Calculated properties

ordered Cd₀.₈Hg₀.₂S (112̄0) surface (R3m), d_slab = 4.1 Å; PBEsol+D3(BJ); computed minimum direct band gap: 2.151 eV
In₂GaSb₂As (010) surface (Cm), d_slab = 4.5 Å; DFT-PBE; computed minimum direct band gap: 1.442 eV
ordered Sc₀.₅In₀.₅N (112̄0) surface (R3̄m), d_slab = 11.5 Å; DFT-HSE06; computed minimum direct band gap: 1.291 eV
InSb₃Te₆ (Pm), 2D slab, 1L; PBE+D3(BJ); computed minimum direct band gap: 0.732 eV
SnSi₂ (100) surface (I4̄m2), H-terminated 8.2 Å slab; DFT-r2SCAN; computed minimum direct band gap: 1.001 eV
KCNS (Pbcm); HSE06@PBE; computed minimum direct band gap: 5.369 eV
BiSbSTe₂ (R3m); DFT-HSE06; computed minimum direct band gap: 0.691 eV
BiSbTe₃ (R3m), 2D slab, 3 monolayers; PBE0@PBE; computed minimum direct band gap: 0.965 eV
Hf₂ZrS₆ (C2/m), 2D slab, 2 monolayers; DFT-PBE; computed minimum direct band gap: 1.215 eV
Al₃Sb₂P (100) surface (Cmc2₁), d_slab = 12.5 Å; DFT-PBE; computed minimum direct band gap: 1.311 eV
CdHgS2 (P3m1), (11-20) surface, 8.3 Å film; PW91; computed minimum direct band gap: 1.411 eV
Bi₂Sb₂SeTe₅ (Cm), 2D slab, 2 monolayers; DFT-HSE06; computed minimum direct band gap: 0.688 eV
ordered Ba₀.₅Sr₀.₅F₂ (112̄0) surface (R3̄m), d_slab = 4.3 Å; HSE06@PBE; computed minimum direct band gap: 7.718 eV
Ge2SeTe (P21/m), sheet, 2 layers; HSE06@PBE (remark: doubtful: the cells may differ in a second way, such as a distortion that only some of them made, so their differences needn't come from the stated change); computed minimum direct band gap: 0.694 eV
4H-germanium (0001) surface (P6₃/mmc), H-terminated 20.0 Å slab; HSEsol; computed minimum direct band gap: 0.591 eV
WMo₂S₆ (Cm), 2D slab, 1L; DFT (LDA); computed minimum direct band gap: 1.704 eV
ordered Mg₀.₅Zn₀.₅O (112̄0) surface (R3m), d_slab = 9.7 Å; DFT-HSE06; computed minimum direct band gap: 3.621 eV; vs observed: Mg0.5Zn0.5O (alloy, P63mc): band gap 4.5 eV (film)
lutetium trifluoride (LuF₃) (P3̄m1), (112̄0) surface, d_slab = 5.8 Å; DFT-HSE06; computed minimum direct band gap: 8.413 eV
hafnia (HfO₂) (Pca2₁), (100) surface, d_slab = 7.8 Å; HSE06@PBE; computed minimum direct band gap: 5.936 eV; vs observed: bulk HfO2 (monoclinic, P21/c): smallest direct gap 5.61 eV (powder, 300 K, diffuse reflectance)
NaAgCl₂ (P4/mmm); HSE06@PBE; computed minimum direct band gap: 4.797 eV
CdHgZn₂S₄ (112̄0) surface (P3m1), d_slab = 7.9 Å; HSE06@PBE; computed minimum direct band gap: 2.781 eV
BaSnO₂ (P2₁/c); HSE06@PBE; computed minimum direct band gap: 2.223 eV
zinc tungstate (ZnWO₄) (P2/c), (001) surface, d_slab = 7.5 Å; HSE06@PBE; computed minimum direct band gap: 4.755 eV
ScGaAlN3 (Imm2), (010) surface, 8.8 Å film; DFT-HSE06; computed minimum direct band gap: 3.189 eV